Calculated properties

1. PtPdCo2 (space group C2/m): EAM (force field) bulk modulus B 224 GPa
2. bcc Sn (space group Im-3m): DFT (LDA) DOS near EF (about ±0.4 eV) 0.596 states/eV per atom
3. ordered InP0.25As0.75 (space group P-43m): PET-OMAD-S (machine-learned potential) (remark: without LO-TO splitting) highest phonon wavenumber at q = 0 (without LO–TO splitting) 295 cm^-1
4. Ga3PAs2 (space group I-4m2): DFT-PBEsol (remark: without LO-TO splitting) highest phonon wavenumber at q = 0 (without LO–TO splitting) 347 cm^-1
5. ordered W0.75Mo0.25O3 (space group P4): SevenNet-l3i5 (machine-learned potential) wavenumber of the lowest-lying optical phonon at the Brillouin zone centre (negative if imaginary) -95.69 cm^-1
6. Pd3In2MnO8 (space group P-1): PBE+U net magnetic moment μ 0.28 μB per atom
7. PtHgIn (space group P3m1), P3m1 order with 67% unlike pairs: optB88-vdW formation energy per atom -0.17 eV/atom
8. MnNbO4 (space group Cmmm): MACE-MPA-0 (machine-learned potential) (remark: not the ground state; without LO-TO splitting) highest phonon wavenumber at q = 0 (without LO–TO splitting) 721 cm^-1
9. LiAuI4 (space group P2_1/c), +1.5% biaxial strain in the (001) plane, other dimensions held: PBE+D3(BJ) mean nearest-neighbour (NN) spacing 2.724 Å, shortest Au nearest-neighbour distance 2.668 Å, longest Au bond length in the first coordination shell 2.693 Å
10. B2 ScAl (space group Pm-3m): PBEsol+SOC DOS near EF (about ±0.2 eV) 0.398 states/eV per atom, average vF 4.531 10⁵ m/s
11. L12 AuAg3 (space group Pm-3m): DFT-PBEsol bulk modulus B 133 GPa
12. Be2PdZnAl2 (space group Pm): DFT-PBE calculated electronic band gap 0.00 eV
13. YSc2AlN4 (space group Cm), +0.75% biaxial strain in the (100) plane: r2SCAN+rVV10 harmonic mean of the directional hole effective masses 0.479 m0
14. ordered Sn0.25Ge0.75Cl2 (space group P-6m2): DFT-PBE harmonic mean of the directional hole effective masses 2.514 m0
15. Pb3ZrSn2O9 (space group P-3m1): DFT-PBE (remark: without LO-TO splitting) highest phonon wavenumber at q = 0 (without LO–TO splitting) 787 cm^-1
16. B2 MgY: DFT-PBEsol cell volume per atom 26.5 Å³/atom [experiment: volume 27.37 Å³/atom (diffraction)]
17. NbWS3Se (space group P3m1), -2% uniaxial strain along [11-20]: DFT-PBE DOS near EF (about ±0.2 eV) 0.437 states/eV per atom
18. Cd4Se3Te (space group Cm): DFT (LDA) a-axis lattice constant 16.02 Å, b-axis length 4.335 Å, c-axis length 7.485 Å, density ρ 5.884 g/cm3, mean nearest-neighbour (NN) spacing 2.632 Å, angle β between the conventional lattice vectors a and c 117.8 degrees
19. Al2RuFeO6 (space group R3): DFT-r2SCAN net magnetic moment μ 0.41 μB per atom
20. Bi5Sb3Se12 (space group Pm), +3.6% shear strain between [100] and [010]: GFN1-xTB (tight binding) strain energy per atom 3.679 meV atom⁻¹, shear component of the stress tensor 1.380 GPa
21. ScAlIn2N4 (space group P2/m), -2% biaxial strain in the (001) plane: PET-OMAD-S (machine-learned potential) strain energy per atom 12.35 meV atom⁻¹, average in-plane normal stress (+ tensile, − compressive) -8.997 GPa
22. Li6ZnO4 (space group P4_2/nmc), +1% biaxial strain in the (001) plane: PET-OMAD-S (machine-learned potential) wavenumber of the lowest-lying optical phonon at the Brillouin zone centre (negative if imaginary) 131.7 cm^-1
23. HgMg3S2Se2 (space group P3m1): HSE06@PBE calculated electronic band gap 2.10 eV
24. Ta2NbVC3 (space group R3m), at 10 GPa: DFT-PBEsol (V − V0)/V0 -3.369 %
25. InScF6 (space group P-3m1): SevenNet-l3i5+D3(BJ) (machine-learned potential) cell volume per atom 12.7 Å³/atom
26. KScAu2Al2 (space group Cm): DFT-PBE formation energy per atom -0.25 eV/atom
27. ordered PtGe0.125Si0.875 (space group Pm), -2.25% biaxial strain in the (010) plane: DFT-r2SCAN longest Pt bond length in the first coordination shell 2.968 Å, εzz (z normal to the (010) plane) 2.740 %
28. diamond (C), +1% biaxial strain in the (110) plane: AIREBO (force field) strain energy per atom 4.647 meV atom⁻¹, average in-plane normal stress (+ tensile, − compressive) 12.88 GPa
29. ω-Ti, +3% biaxial strain in the (10-10) plane: PET-OMAD-S (machine-learned potential) wavenumber of the lowest-lying optical phonon at the Brillouin zone centre (negative if imaginary) 99.00 cm^-1
30. Ni3ZnSi (space group Pm-3m): DFT-PBE calculated electronic band gap 0.00 eV
31. GaSe, sheet, +2.25% biaxial strain in its plane: DFT-r2SCAN calculated smallest direct gap 2.025 eV
32. HfZr3C3N (space group R3m): PET-OMat-S (machine-learned potential) G_Hill 162.1 GPa, VRH Young's modulus 391.9 GPa, second-order elastic constant C11 439.2 GPa, second-order elastic constant C12 115.1 GPa, second-order elastic constant C13 120.6 GPa, second-order elastic constant C33 426.3 GPa